Computed values

Q: What does r2SCAN+U give for VYbO3 in P-1, triclinic?
A: The magnetisation is 0.21 T and the spin polarisation at Fermi level is 100 %.

Q: What does r2SCAN+rVV10 give for Cu2GeSiTe4 in Fmm2?
A: The nearest neighbours (Si–Te) is 2.50 Å, the nearest neighbours (Cu–Te) is 2.55 Å and the nearest neighbours (Ge–Te) is 2.81 Å.

Task: estimate the DFT-r2SCAN result for Er3Ga5 in Pnma.
Answer: resistivity times mean free path along worst axis 33.5 ×10⁻¹⁶ Ω m²

Task: estimate the r2SCAN shifted to the HSE06 gap + SOC result for Sc2CaTe4 in P2/m, monoclinic.
Answer: refractive index at long wavelengths 2.97, electronic permittivity 8.83, refractive index at 589 nm 3.73, birefringence at long wavelengths 0.308, birefringence at 589 nm 0.704 and onset of direct absorption at 1 per μm 1.51 eV

Task: estimate the DFT-r2SCAN result for Mg2ZrRh3 in P4/mmm.
Answer: mean Bader charge (Mg) 1.58 e, mean Bader charge (Zr) 1.64 e and mean Bader charge (Rh) -1.60 e

Q: What does DFT-r2SCAN give for HfTi5In4 in P4/mmm?
A: The resistivity times mean free path along worst axis is 172 ×10⁻¹⁶ Ω m².

Task: estimate the DFT-r2SCAN result for SnTiF6 in C2/m, monoclinic.
Answer: formation energy -3.2 eV/atom

Q: What does r2SCAN+U+rVV10 give for Rb3HgMn2Br9 in P-3m1?
A: The distance to the next valence band of its spin is 0.00 eV.

Q: What does r2SCAN+rVV10 give for BiY2Se in R-3m, rhombohedral?
A: The wavelength (dip in reflectance) is 610 nm and the reflectance (dip in reflectance) is 29 %.

Q: What does DFT-r2SCAN give for AgPO2F2 in C2/c, monoclinic?
A: The volume is 16 Å³/atom.

Q: What does r2SCAN+U give for Cu2YBa2F11 in P3_2, trigonal?
A: The mean Bader charge (Ba) is 1.75 e, the mean Bader charge (Y) is 2.39 e, the mean Bader charge (Cu) is 1.42 e and the mean Bader charge (F) is -0.79 e.

Q: What does DFT-r2SCAN give for AgPdLaSi2 in I-4m2, tetragonal?
A: The electrons per atom (filled shells, Ag 4d) is 9.7, the band centre from the Fermi level (filled shells, Ag 4d) is -5.59 eV, the electrons per atom (filled shells, Si 3p) is 3.0 and the band centre from the Fermi level (filled shells, Si 3p) is -3.17 eV.

Task: estimate the DFT-r2SCAN result for Ni2TiY in P4/mmm, tetragonal.
Answer: unscreened plasma energy of free electrons 4.46 eV, least unscreened plasma energy over polarisations 2.93 eV, lowest plasmon 14.14 eV, plasmonic quality −ε1/ε2 at 633 nm 0.01, sunlight absorbed by an opaque piece 43 % and daylight through a 10 nm film 29 %

Task: estimate the DFT-r2SCAN result for YAg2SnS4 in I-4m2.
Answer: electrons per atom (filled shells, S 3p) 4.8 and band centre from the Fermi level (filled shells, S 3p) -3.42 eV

Q: What does DFT-r2SCAN give for Ag6Ga2Al3 in R-3m?
A: The colour CIELAB (L*) is 90, the colour CIELAB (a*) is 0.00, the colour CIELAB (b*) is 0.00 and the colour CIELAB (C*) is 0.00.

Q: What does DFT-HSE06 give for RbLiCdS2 in C2/m?
A: The calculated least direct gap is 2.96 eV and the calculated band gap with spin-orbit coupling is 2.96 eV.

Q: What does DFT-r2SCAN give for Pd3SnTe in Pmc21?
A: The permittivity at 633 nm (ε1) is -8.2 and the permittivity at 633 nm (ε2) is 19.

Task: estimate the DFT-r2SCAN result for bismuth indate (BiInO3) in C2/c, monoclinic.
Answer: volume 15 Å³/atom
As measured, BiInO3 (Pna21) has a volume of 13.99 Å³/atom (diffraction).

Task: estimate the r2SCAN+U result for Rb2NaCoF6 in Immm.
Answer: mean Bader charge (Rb) 0.91 e, mean Bader charge (Na) 0.91 e, mean Bader charge (Co) 1.98 e and mean Bader charge (F) -0.78 e

Task: estimate the DFT-r2SCAN result for Sn2Sc5Sb2 in Cmce, orthorhombic.
Answer: states at Fermi level with spin-orbit coupling 0.57 per eV per atom

Q: What does r2SCAN+U give for IrFeLaO6 in P312, trigonal?
A: The electron density of states mass is 1.9 m_e, the effective density of conduction states at 300 K is 6.5e+19 per cm³, the distance to the next conduction band of its spin is 0.37 eV, the hole mass is 5.9 m_e, the hole density of states mass is 14 m_e and the effective density of valence states at 300 K is 1.3e+21 per cm³.

Q: What does r2SCAN+rVV10 give for Tl2PbHfTe4 in C2/c?
A: The field gradient Vzz (Tl) is -3.48 ×10²¹ V/m², the field gradient's asymmetry (Tl) is 0.92, the field gradient Vzz (Pb) is -4.78 ×10²¹ V/m², the field gradient's asymmetry (Pb) is 0.41, the field gradient Vzz (Hf) is -2.01 ×10²¹ V/m² and the field gradient's asymmetry (Hf) is 0.76.

Q: What does DFT-HSE06 give for In4BaF12 in Im-3m, cubic?
A: The calculated band gap is 0.0 eV.

Q: What does DFT-r2SCAN give for AlPtPdY in P6_3mc, hexagonal?
A: The electrons per atom (filled shells, Y 4d) is 2.0, the band centre from the Fermi level (filled shells, Y 4d) is -2.76 eV, the electrons per atom (filled shells, Pd 4d) is 9.3, the band centre from the Fermi level (filled shells, Pd 4d) is -3.41 eV, the electrons per atom (filled shells, Pt 5d) is 9.0 and the band centre from the Fermi level (filled shells, Pt 5d) is -3.69 eV.

Q: What does DFT-r2SCAN give for Hf3Pd2CuZn3 in P-62m?
A: The calculated band gap is 0.0 eV.

Q: What does r2SCAN+rVV10 give for RhPd2Te6 in C2/m, monoclinic?
A: The colour CIELAB (L*) is 79, the colour CIELAB (a*) is 0.00, the colour CIELAB (b*) is -1 and the colour CIELAB (C*) is 1.

Q: What does DFT-r2SCAN give for Ga4Zn3Mg4 in P2/m, monoclinic?
A: The states at the Fermi level per eV per atom of its element (Zn 3d) is 0.009, the states at the Fermi level per eV per atom of its element (Ga 4s) is 0.084 and the states at the Fermi level per eV per atom of its element (Ga 4p) is 0.32.

Q: What does DFT-r2SCAN give for Sc2GeTe in R3m, rhombohedral?
A: The nearest neighbours (Sc–Ge) is 2.71 Å and the nearest neighbours (Sc–Te) is 3.01 Å.

Q: What does DFT-r2SCAN give for SrAlOsO5 in C2/c?
A: The mean electron effective mass is 1.70 m_e.

Q: What does DFT-r2SCAN give for GaZnBaGe2 in I-4m2, tetragonal?
A: The nearest neighbours (Ge–Ge) is 2.58 Å, the nearest neighbours (Ga–Ge) is 2.66 Å, the nearest neighbours (Zn–Ge) is 2.66 Å and the nearest neighbours (Ba–Zn) is 3.45 Å.

Task: estimate the DFT-r2SCAN result for GaPdSrGe2 in I-4m2, tetragonal.
Answer: plasma frequency 4.24 eV, rms Fermi velocity 7.21 ×10⁵ m/s, resistivity times mean free path 20.3 ×10⁻¹⁶ Ω m², lowest plasma frequency 3.61 eV, highest plasma frequency 4.52 eV and resistivity times mean free path along best axis 18.4 ×10⁻¹⁶ Ω m²

Q: What does r2SCAN+U give for AuCoF5 in C2/c, monoclinic?
A: The electron density of states mass is 8.5 m_e, the effective density of conduction states at 300 K is 6.2e+20 per cm³, the distance to the next conduction band of its spin is 0.06 eV, the hole mass is 12 m_e, the hole density of states mass is 17 m_e and the effective density of valence states at 300 K is 1.8e+21 per cm³.